Simulation summary

Crystal	Space group	Functional	Result	experiment
Ca3AlAs3	Pnma	r²SCAN+rVV10	ρ 3.63 g/cm^3; energy relative to the most stable decomposition products -28 meV atom⁻¹; cohesive energy (E_coh) 4.07 eV per atom	-
cubic double perovskite Sr₂AlSbO₆	-	DFT-HSE06	average volume per atom 12 Å³ per atom	-
BPS4	I222	DFT-HSE06	theoretical smallest direct gap 3.27 eV	BPS4 (alloy, Ibam): band gap 3.3 eV (UV-vis-NIR spectroscopy)
Sc₂AgSe	Cmcm, #63	DFT-r2SCAN	average volume per atom 21 Å³ per atom	-